Compound & Symmetry & System & Theory & Remark & V/N [A^3/atom] & experiment \\
\hline
ZrMo2SiC4 & P3m1 & -0.5% biaxial strain in the (11-20) plane & PBEsol & - & 13 & - \\
CdO$_{3}$Sn$_{2}$ & P4mm & - & rev-vdW-DF2 & - & 18 & - \\
Se$_{4}$TiZr & P2/m & -1% strain applied along the [010] axis & LDA & - & 21 & unstrained Se4TiZr (P2/m): volume = 23.13 Å³/atom (diffraction) \\
Cr$_{3}$NPt & P$\bar{4}$m2 & - & SevenNet-l3i5 (machine-learned potential) & doubtful & 11 & - \\
Mg$_{2}$O$_{6}$SbSc & R3 & - & LAK & - & 11 & - \\
Ag$_{2}$AsCa$_{3}$P$_{3}$ & Cm & - & HSE06 & - & 22 & - \\
Cu$_{7}$MgS$_{5}$Se$_{3}$ & P3m1 & - & PBEsol & - & 19 & - \\
Zr3PbC & Cmcm & +0.8% biaxial strain in the (010) plane & PBEsol & - & 19 & - \\
C$_{6}$H$_{14}$N$_{4}$O$_{4}$Se$_{2}$ & P$\bar{1}$ & - & SevenNet-l3i5+D3(BJ) (machine-learned potential) & doubtful: it relaxed to a cell whose proportions differ from the given one's by over 8% & 11 & - \\
CdInSbTe & R3m & - & LDA & - & 33 & - \\
AsCdGe$_{2}$HgP$_{3}$ & P1 & - & PET-OMat-S (machine-learned potential) & - & 24 & - \\
Ba$_{2}$MnS$_{6}$U & Fm$\bar{3}$m & - & r2SCAN & - & 25 & - \\
BaSn2 & Pnma & - & B3LYP & - & 40 & BaSn2 (P-3m1): volume = 34.65 Å³/atom (293 K, diffraction) \\
AuGaS2 & I-42d & - & LDA & - & 21 & - \\
C$_{5}$P$_{4}$ & R3c & - & PBEsol+D3(BJ) & - & 16 & - \\
BrIrSe & Pmmn & pressurized to 3 GPa & HSE06+D3(BJ) & - & 21 & - \\
MoNbW & Cmme & pressurized to 16 GPa & r2SCAN & - & 16 & - \\
Cu4Ba2SrCaBi4 & C2/m & - & PBEsol & - & 27 & - \\
LuNaSe$_{2}$ & R$\bar{3}$m & - & PBEsol & - & 24 & - \\
Pd$_{3}$Ti$_{2}$V$_{4}$ & Fmm2 & - & vdW-DF2 & - & 16 & - \\
Co$_{4}$Ga$_{3}$Zn & P4/mmm & - & BEEF-vdW & - & 12 & - \\
Tl2Ti2O7 & C2/m & - & HSE06 & - & 14 & - \\
6H hexagonal perovskite Ba$_{3}$O$_{9}$SrTa$_{2}$ & - & - & HSE06 & - & 17 & volume = 16.35 Å³/atom (diffraction) \\
PdTa & P4/nmm & -2% strain applied along the [100] axis & r2SCAN & - & 16 & - \\